Calculated properties

Calculations on PdCo3SiGe3 (Cm) (-0.8% biaxial strain in the (100) plane) with r²SCAN yield an a-axis lattice constant of 11.74 Å, a lattice constant b of 3.561 Å, a unit cell dimension c of 5.388 Å, a ρ of 8.213 g cm⁻³, an average nearest-neighbour interatomic distance of 2.313 Å and a minimum first-shell distance around Co of 2.215 Å.
Calculations on Ag2CdSiS3Te (Cm) (+2.4% biaxial strain in the (001) plane) with HSE yield an a-axis lattice constant of 8.451 Å, a lattice constant b of 8.168 Å, a unit cell dimension c of 7.058 Å, a ρ of 4.842 g cm⁻³, an average nearest-neighbour interatomic distance of 2.353 Å and a minimum first-shell distance around Te of 2.523 Å.
Calculations on cubic ordered Zr₀.₅Ti₀.₅Ir₃ (Fm3̄m) with r²SCAN yield an a-axis lattice constant of 7.821 Å, a ρ of 17.94 g cm⁻³, an average nearest-neighbour interatomic distance of 2.765 Å, a minimum first-shell distance around Ir of 2.765 Å and a maximum first-shell bond length around iridium of 2.765 Å.
Calculations on Pu2Co (P-62m) (+1.2% biaxial strain in the (0001) plane) with GGA-PBEsol yield an a-axis lattice constant of 7.014 Å, a unit cell dimension c of 4.083 Å, a ρ of 15.66 g cm⁻³, an average nearest-neighbour interatomic distance of 2.708 Å, a minimum first-shell distance around Pu of 2.608 Å and a maximum first-shell bond length around plutonium of 3.684 Å. Experiment gives unstrained Pu2Co (Fe2P type, P-62m) a density of 14 g/cm³ (X-ray). Experiment gives unstrained Pu2Co (P-62m) a = 7.803, c = 3.606 Å (X-ray diffraction).
Calculations on InSiO3 (P-31m) (-2% uniaxial strain along [1-100]) with HSE yield an a-axis lattice constant of 5.133 Å, a unit cell dimension c of 5.799 Å, a ρ of 4.731 g cm⁻³, an average nearest-neighbour interatomic distance of 1.754 Å, a minimum first-shell distance around In of 2.143 Å and a maximum first-shell bond length around indium of 2.175 Å.
Calculations on monoclinic Cd₃Hg₂Se₂Te₃ (Cm) ((001)-plane biaxial strain: +1.6%) with r²SCAN yield an a-axis lattice constant of 7.977 Å, a lattice constant b of 4.605 Å, a unit cell dimension c of 18.40 Å, a ρ of 6.350 g cm⁻³, an average nearest-neighbour interatomic distance of 2.756 Å and a minimum first-shell distance around Cd of 2.659 Å.
With rev-vdW-DF2, we obtain for trigonal vanadium tin platinum selenide (VSn₂Pt₂Se₁₀) (P3̄m1) an a-axis lattice constant of 3.769 Å, a unit cell dimension c of 27.79 Å, a ρ of 7.132 g cm⁻³ and an average nearest-neighbour interatomic distance of 2.616 Å.
With r²SCAN, we obtain for Mo2V2C3 (R3m) (at 4 GPa) an a-axis lattice constant of 2.954 Å, a unit cell dimension c of 28.78 Å, a ρ of 7.552 g cm⁻³, an average nearest-neighbour interatomic distance of 2.071 Å, a minimum first-shell distance around V of 2.004 Å and a maximum first-shell bond length around vanadium of 2.097 Å.